orthorhombic ordered Ge$_{0.5}$Sn$_{0.25}$Si$_{0.25}$O$_2$ in Immm, -1.6% equibiaxial strain in (010); PBEsol+D3; calculated smallest valence-to-conduction band gap at the same k-point 2.023 eV
alpha-stannous selenide in Pnma, +1.5% strain along the [100] axis, no transverse cell relaxation; LAK (remark: doubtful: the k-points may have missed a band edge, or a crossing of bands); calculated smallest valence-to-conduction band gap at the same k-point 1.429 eV [measured: unstrained SnSe (orthorhombic layered, Pnma): smallest direct gap = 1.06 eV (single crystal, 300 K, spectroscopic ellipsometry)]
GaAlO3 in Cm, -1.5% biaxial strain in the (001) plane; HSE06@PBE; calculated smallest valence-to-conduction band gap at the same k-point 5.370 eV [measured: GaAlO3 (alloy, R-3c): band gap = 6.45 eV (film, XPS energy-loss onset)]
epsilon-FeSi in P213, -0.8% uniaxial strain along [111]; HSE03 (remark: doubtful: the step to a band edge, which was taken from another method's bands, may not hold here); calculated smallest valence-to-conduction band gap at the same k-point 1.287 eV [measured: unstrained FeSi (P213): smallest direct gap = 0.08 eV (single crystal, 4.2 K, infrared reflectivity and THz spectroscopy)]
Sc$_2$SeTe$_2$, atomically thin sheet; HSE06; calculated smallest valence-to-conduction band gap at the same k-point 1.982 eV
rhombohedral Ba$_2$BiO$_6$Ta, -2% equibiaxial strain in (0001); PBE; calculated smallest valence-to-conduction band gap at the same k-point 2.575 eV [measured: Ba2BiO6Ta (R-3): band gap = 3.2 eV (film, 40 nm, optical absorption)]
rhombohedral ordered GaTe$_{0.5}$Se$_{0.5}$ in R3m; PBE+D4; calculated smallest valence-to-conduction band gap at the same k-point 0.265 eV [measured: GaTe0.5Se0.5 (alloy, monoclinic, C2/m): band gap = 1.8 eV (nanostructure, photoluminescence)]
trigonal AlB$_2$N$_2$P in P3m1; PBE0; calculated smallest valence-to-conduction band gap at the same k-point 3.039 eV
trigonal AsIn$_3$P$_2$ in P3m1; HSE06@PBE; calculated smallest valence-to-conduction band gap at the same k-point 0.891 eV
monoclinic BN$_2$Sc in Cm; LDA; calculated smallest valence-to-conduction band gap at the same k-point 0.422 eV
hexagonal diamond elemental silicon in P6$_3$/mmc, +2.4% strain along the [1$\bar{1}$00] axis, no transverse cell relaxation; HSE06@PBE; calculated smallest valence-to-conduction band gap at the same k-point 1.353 eV [measured: unstrained Si (diamond, Fd-3m): smallest direct gap = 3.4 eV (approximate)]
trigonal ordered Sn$_{0.2}$Si$_{0.8}$C in P3m1, +4.5% strain along the [11$\bar{2}$0] axis, no transverse cell relaxation; PBEsol; calculated smallest valence-to-conduction band gap at the same k-point 2.400 eV
rhombohedral zirconium(IV) carbide (ZrC) in R3m; r2SCAN; calculated smallest valence-to-conduction band gap at the same k-point 1.012 eV
tetragonal As$_2$Ga$_3$Sb in I$\bar{4}$m2; LDA (remark: doubtful: the gap is so narrow that the bands may be crossed or inverted); calculated smallest valence-to-conduction band gap at the same k-point 0.056 eV
orthorhombic KO$_6$ScTi$_2$ in Amm2; PBE; calculated smallest valence-to-conduction band gap at the same k-point 3.115 eV
orthorhombic AuKS$_5$ in Ibam, +3.6% shear, axes [010] and [001]; HSE06@PBE; calculated smallest valence-to-conduction band gap at the same k-point 2.701 eV
α-H$_2$NNa, +4.5% strain along the [001] axis, no transverse cell relaxation; PBEsol+D3(BJ); calculated smallest valence-to-conduction band gap at the same k-point 1.971 eV
tetragonal ordered Sr$_{0.5}$Ca$_{0.5}$TiO$_3$ in P4/mmm; PW91; calculated smallest valence-to-conduction band gap at the same k-point 2.039 eV
monoclinic silver plumbite (Ag$_2$PbO$_2$) in C2/c; PBE; calculated smallest valence-to-conduction band gap at the same k-point 1.664 eV
tetragonal strontium zirconium trioxide in I4/mcm, -0.8% uniaxial strain parallel to [001]; HSE06@PBE; calculated smallest valence-to-conduction band gap at the same k-point 5.570 eV
wurtzite gallium monoarsenide; r2SCAN; calculated smallest valence-to-conduction band gap at the same k-point 0.964 eV [measured: GaAs (F-43m): band gap = 1.4 eV (300 K)]
2H-aluminum monophosphide; GW (G0W0 from LDA); calculated smallest valence-to-conduction band gap at the same k-point 3.223 eV [measured: AlP (F-43m): smallest direct gap = 3.56 eV (300 K)]
monoclinic Al$_2$Ga$_3$InN$_6$ in Cm, (001)-plane biaxial strain: +1.5%, cell clamped out of plane; HSE06@PBE; calculated smallest valence-to-conduction band gap at the same k-point 2.664 eV
tetragonal ordered PbHf$_{0.5}$Ti$_{0.5}$O$_3$ in P4/mmm; PBE0; calculated smallest valence-to-conduction band gap at the same k-point 3.542 eV
monoclinic ordered InTe$_{0.5}$Se$_{0.5}$ in Cm, +1.12% shear, axes [001] and [010]; LDA (remark: doubtful: the gap is so narrow that the bands may be crossed or inverted); calculated smallest valence-to-conduction band gap at the same k-point 0.110 eV
PbZrO3 in Amm2; PBEsol; calculated smallest valence-to-conduction band gap at the same k-point 2.809 eV
tetragonal scandium thiophosphate (ScPS$_4$) in I$\bar{4}$; GW (G0W0 from PBE); calculated smallest valence-to-conduction band gap at the same k-point 2.959 eV
InAlO3 in Imma, at 9 GPa; PBE0@PBE; calculated smallest valence-to-conduction band gap at the same k-point 4.655 eV
rhombohedral ILi$_3$S in R3; GW (G0W0 from PBE); calculated smallest valence-to-conduction band gap at the same k-point 5.068 eV
trigonal BGaP$_2$ in P3m1, +2% uniaxial strain parallel to [0001]; HSE06@PBE; calculated smallest valence-to-conduction band gap at the same k-point 1.873 eV
Li2TaNbO6 in R3, -2% biaxial strain in the (0001) plane; PBE; calculated smallest valence-to-conduction band gap at the same k-point 3.625 eV
trigonal LuO$_3$Y in P3m1; mBJ; calculated smallest valence-to-conduction band gap at the same k-point 6.493 eV